First-principles data

yttrium nickel boride (YNi4B) in P6/mmm
functional: r2SCAN
computed band-gap energy: 0.00 eV
experiment: band gap 0 eV (a metal, no gap)

Zr-Fe-Al compound ZrFeAl in Imma
functional: r2SCAN
computed band-gap energy: 0.00 eV

Ca-Mg-In compound CaMg2In in Pmmn
functional: r2SCAN
computed band-gap energy: 0.00 eV

palladium gold telluride (PdAu2Te6) in P-31m
functional: HSE06
computed band-gap energy: 0.00 eV

lithium titanium cobalt silicide (LiTiCoSi) in F-43m
functional: r2SCAN
computed band-gap energy: 1.52 eV

BaUHfS6 in P-31c
functional: HSE06
computed band-gap energy: 2.21 eV

CaY(BO3)2 in R-3
functional: HSE06
computed band-gap energy: 0.00 eV

C22H22N4 in P-1
functional: HSE06
computed band-gap energy: 4.27 eV

BaEu6H2Si3B6O26 in P6mm
functional: HSE06
computed band-gap energy: 3.29 eV

silver scandium chloride (Ag2ScCl5) in Cmcm
functional: HSE06
computed band-gap energy: 4.06 eV

radium strontium sulfide (RaSrS2) in R-3m
functional: HSE06
computed band-gap energy: 3.26 eV

Rb5O2Cl2 in C2/m
functional: HSE06
computed band-gap energy: 0.00 eV

C12H9Cl2CuN3S in Cc
functional: HSE06
computed band-gap energy: 1.87 eV

Ba7Ca2Mn3V2O20 in R-3m
functional: HSE06
computed band-gap energy: 3.59 eV

Mn-Pd-Pt compound Mn4Pd5Pt in C2/m
functional: r2SCAN
computed band-gap energy: 0.00 eV

zinc nickel platinum oxide (ZnNiPt2O6) in Cmmm
functional: HSE06
computed band-gap energy: 2.55 eV

barium thorium arsenide (BaThAs2) in R-3m
functional: HSE06
computed band-gap energy: 0.65 eV

neodymium phosphide (NdP5) in P21/m
functional: HSE06
remark: 4f levels left out
computed band-gap energy: 0.55 eV

sodium strontium neptunium chloride (Na2SrNpCl8) in P2/m
functional: HSE06
computed band-gap energy: 2.97 eV

Li2MoBr6 in R-3
functional: r2SCAN+U+rVV10
computed band-gap energy: 0.53 eV

potassium iron fluoride (KFeF3) in Cmmm
functional: HSE06
computed band-gap energy: 3.85 eV

cesium calcium mercury selenide (Cs2CaHg2Se4) in C2/m
functional: HSE06
computed band-gap energy: 1.95 eV

magnesium manganese indium oxide (MgMnInO4) in P4122
functional: r2SCAN+U
computed band-gap energy: 1.24 eV

palladium bismuth arsenide (Pd5BiAs) in P4/mmm
functional: HSE06
computed band-gap energy: 0.00 eV